DFT results

Within r2SCAN+rVV10, C3H6N4O5 (P21/c) is found to have a valence-band separation Ev1 − Ev2 of 0.00 eV.
Within r2SCAN+U, Rb2KFeF6 (Fm-3m) is found to have a cell volume per atom of 17.5 Å³ per atom. Measurements on it find a volume of 17.44 Å³/atom (293 K, diffraction).
Within DFT-r2SCAN, LaPdCuSi2 (I-4m2) is found to have a 450 nm reflectance of 41 %, a 550 nm reflectance of 43 %, a 633 nm reflectance of 46 % and a 650 nm reflectance of 47 %.
Within DFT-HSE06, C6H4ClNO3 (P21/c) is found to have a calculated minimum direct energy gap of 4.10 eV and a calculated fundamental gap including spin–orbit effects of 3.84 eV.
Within DFT-r2SCAN, Ba2Pd6ZnSn (C2/m) is found to have a magnitude of e²qQ/h at the Zn site of 28.9 MHz, a maximum zinc nuclear quadrupole resonance (NQR) frequency of 8.62 MHz, a zz component of the Sn electric-field-gradient tensor in its principal axis system of -20.5 ×10²¹ V/m² and an asymmetry parameter of the electric field gradient at Sn of 0.04.
TlNbOCl4 (Pbca) was studied in r2SCAN+rVV10, where its 6s-projected electron count per Tl site in the occupied bands equals 2.0, its Tl 6s-band center vs. VBM (occupied states) equals -2.67 eV, its 6p-projected electron count per Tl site in the occupied bands equals 0.5, its Tl 6p-band center vs. VBM (occupied states) equals -2.21 eV, its 4d-projected electron count per Nb site in the occupied bands equals 2.8 and its Nb 4d-band center vs. VBM (occupied states) equals -3.47 eV.
Within DFT-r2SCAN, V4WFe5 (P4/mmm) is found to have a magnetization M of 0.55 μB per atom.
Within DFT-r2SCAN, Ir-193 Mossbauer data on Sr2LaIr9 (R-3m) is found to have an average isomer shift relative to Ir metal of 1.02 mm/s.